Simulation summary

We ran GW (G0W0 from r2SCAN) on C10H12N2 (Cc) (at 2 GPa) and found that its theoretical band-gap energy is 4.63 eV.

When Ti2VNi3 (R-3m) (-1% uniaxial strain along [1-100]) is calculated with vdW-DF2, the theoretical band-gap energy is 0.00 eV.

We ran DFT-PBEsol on D019 Fe3Ga and found that its lattice parameter along the a axis is 5.094 angstrom, its c-axis lattice parameter is 4.113 angstrom, its density is 8.526 g cm⁻³, its average distance from each atom to its closest neighbor is 2.469 angstrom, its minimum distance from Fe to its nearest neighbors is 2.443 angstrom and its largest Fe–ligand distance in the first coordination shell is 2.651 angstrom.

When Pb2SnTi3O9 (P4/mmm) (at 2 GPa) is calculated with DFT-PBEsol, the directionally averaged hole effective mass (harmonic mean) is 0.416 m_0.

We ran DFT-PBEsol on CdIn2GeBi4 (I-42m) and found that its electronic density of states near the Fermi level (within about 0.2 eV) is 0.112 states/eV per atom.

We ran DFT-PBEsol on NbNi3 (P2_1/m) and found that its electronic density of states near the Fermi level (within about 0.4 eV) is 0.577 states/eV per atom.

We ran DFT (r2SCAN) on Cu5Sn (R32) and found that its average volume per atom is 13.2 Å3/atom.

We ran PBEsol+D3(BJ) on Na3SbO4 (I-43m) and found that its conduction-band effective mass is 0.38 m_0.

When CoPd5Si3 (I-4m2) is calculated with DFT (r2SCAN), the electronic density of states near the Fermi level (within about 0.2 eV) is 0.337 states/eV per atom, the G_VRH is 56.45 GPa, the Young's modulus E in the Hill approximation is 153.4 GPa, the elastic constant C11 is 260.5 GPa, the elastic constant C12 is 156.2 GPa and the elastic constant C13 is 124.7 GPa.

When TaWSi3C5 (P3m1) is calculated with PET-OMat-S (machine-learned potential), the lowest q = 0 optical phonon frequency ν_opt (minus sign if imaginary) is 44.78 1/cm.

When Ba2IrO4 (I4/mmm) is calculated with DFT-PBEsol, the elastic constant C33 is 215.3 GPa, the elastic constant C44 is 43.38 GPa, the Poisson's ratio (Hill) is 0.315, the polycrystalline longitudinal sound velocity is 4.928 km s⁻¹, the transverse sound velocity v_t of the polycrystalline aggregate is 2.559 km s⁻¹ and the Debye temperature from elastic wave velocities is 346.2 K.

When PdNi2 (P-3m1) is calculated with EAM (force field), the B_0 is 144 GPa.

We ran DFT (r2SCAN) on KRbLiHgF6 (P4_2/mmc) and found that its average volume per atom is 14.7 Å3/atom.

When CoPd2PtTe6 (R-3) (at 2 GPa) is calculated with PBEsol+DMFT, the long-time d-shell moment in the paramagnet (maximum over sites) is 0.179 Bohr magnetons, the largest instantaneous d-electron local moment is 1.357 Bohr magnetons and the effective mass enhancement is 1.113.

Experimentally, unstrained YC2 (I4/mmm) has a volume of 13.95 Å³/atom (diffraction). When tetragonal YC2 (I4/mmm) (+1% uniaxial strain along [110]) is calculated with DFT-PBEsol, the average volume per atom is 13.5 Å3/atom.

When TlCoCl3 (P6_3/mmc) (spins parallel) is calculated with AM05, the magnetic moment per atom is 0.60 μB per atom.

We ran PBEsol+DMFT on PdCo2Pt5Ni2 (P2/m) (+1% uniaxial strain along [100]) and found that its long-time d-shell moment in the paramagnet (maximum over sites) is 1.455 Bohr magnetons, its largest instantaneous d-electron local moment is 1.873 Bohr magnetons and its effective mass enhancement is 2.478.

We ran DFT (r2SCAN) on TiGe2O6 (P-31m) and found that its elastic constant C13 is 155.1 GPa, its elastic constant C33 is 345.9 GPa, its elastic constant C44 is 175.1 GPa, its Poisson's ratio (Hill) is 0.252, its polycrystalline longitudinal sound velocity is 8.918 km s⁻¹ and its transverse sound velocity v_t of the polycrystalline aggregate is 5.138 km s⁻¹.

We ran hybrid DFT (HSE06) on Zr4SnC2Sb (P-6m2) (at 6 GPa) and found that its electronic density of states near the Fermi level (within about 0.2 eV) is 0.317 states/eV per atom.

We ran optB86b-vdW on Ti6RuTeSe (P-62c) and found that its electronic density of states near the Fermi level (within about 0.4 eV) is 0.980 states/eV per atom.

We ran AM05 on Au2GeSe3 (Imm2) and found that its formation energy from the elements is 0.08 eV per atom.

We ran PBEsol+SOC on U3Si (I4/mmm) and found that its electronic density of states near the Fermi level (within about 0.2 eV) is 2.187 states/eV per atom and its E − E(Pm-3m) is -32.78 meV/atom.

When Fe3IrN (Pm-3m) is calculated with LDA (VWN), the electronic density of states near the Fermi level (within about 0.2 eV) is 1.196 states/eV per atom, the spin polarization ratio near the Fermi energy is -5.85 % and the largest local spin magnetic moment μ_spin is 1.966 Bohr magnetons.

We ran DFT (r2SCAN) on Y2CuAgSe4 (Pm) (+2.4% biaxial strain in the (001) plane) and found that its theoretical smallest valence-to-conduction band gap at the same k-point is 1.648 eV.

When MnCo3Pt2Ni2 (P-4m2) (at 4 GPa) is calculated with DFT-PBEsol, the magnetic moment per atom is 1.28 μB per atom.

When Pb3SeTe2 (P-3m1) is calculated with vdW-DF3-opt2, the average volume per atom is 32.6 Å3/atom.

When MnPd3Ag4 (Immm) (spins ferromagnetic) is calculated with DFT-PBEsol, the formation energy from the elements is -0.07 eV per atom.

When Sn9Si2C (P3m1) (-0.8% uniaxial strain along [1-100]) is calculated with DFT-PBEsol, the electronic density of states near the Fermi level (within about 0.4 eV) is 0.232 states/eV per atom, the strain energy E_s is 0.268 meV/atom and the uniaxial stress (tension positive) is -0.426 GPa.

When MgGdPd4In2 (R-3m) is calculated with DFT (r2SCAN), the theoretical band-gap energy is 0.00 eV.

We ran r2SCAN+D3(BJ) on InGa7Te3Se5 (P3m1) (+1.5% biaxial strain in the (0001) plane) and found that its average volume per atom is 27.8 Å3/atom.

We ran HSE12s on Ca2Sr2SiGe (P-4m2) and found that its theoretical band-gap energy is 0.80 eV.

We ran TM on YCr2AlO6 (R3) (R3 order with 12% unlike pairs) (remark: not the ground state) and found that its largest local spin magnetic moment μ_spin is 2.836 Bohr magnetons.